When Mn1 Ti1 V1 [Imma] is calculated with r2SCAN, the atomic volume is 14.4 Å³ per atom.
When lanthanum cobalt oxide (LaCoO₃) [R3̄c] is calculated with r2SCAN, the ΔEf is -2.54 eV per atom. When LaCoO3 (R-3c) is measured, the formation enthalpy is -1232 kJ/mol, or -2.554 eV/atom (powder, 298.15 K, acid solution calorimetry).
When ordered Ba₀.₂Sr₀.₈O [I4/m] is calculated with DD-r2SCANH with spin-orbit coupling, the energy by which the lowest direct gap exceeds the band gap with the DD-r2SCANH functional is 0.00 eV.
We ran PBE on Be2 C2 Ce1 [Fddd] and found that its maximum local magnetic moment is 0.12 μB, its magnetization is 0.03 T, its unsigned degree of spin polarisation at EF is 54 % and its FM stabilisation energy against the most favourable competing order is 1 meV per magnetic atom.
When disilver trioxide (Ag₂O₃) [Fdd2] is calculated with r2SCAN, the calculated energy gap is 0.71 eV.
When Co3 O12 Rh1 Sr4 [P1] is calculated with r2SCAN+U, the D_calc is 5.72 g cm⁻³ and the energy above the convex hull of competing phases is 13 meV atom⁻¹.
When bismuth(III) selenide (Bi₂Se₃) [C2/m] is calculated with HSE06+D3, the atomic volume is 26.6 Å³ per atom. As measured, Bi2Se3 (R-3m) has a volume of 28.38 Å³/atom (diffraction).
When CsBiSI2 [P21/m] is calculated with r2SCAN, the D_calc is 4.95 g cm⁻³, the energy above the convex hull of competing phases is 79 meV atom⁻¹ and the cohesion energy is 2.63 eV per atom.
When Ir2 O6 Re1 [P4₂/mnm] is calculated with r2SCAN, the D_calc is 11.40 g cm⁻³ and the Fermi-level density of states is 0.21 per eV per atom.
When Hg1 Na6 O3 [R3̄m] is calculated with r2SCAN, the calculated energy gap is 0.40 eV.
When Ba2 Cr1 O6 Os1 [R3̄m] is calculated with r2SCAN, the ΔEf is -2.40 eV per atom.
When Mo1 N2 Ni1 [P6₃/mmc] is calculated with r2SCAN, the calculated min. direct gap is 0.18 eV.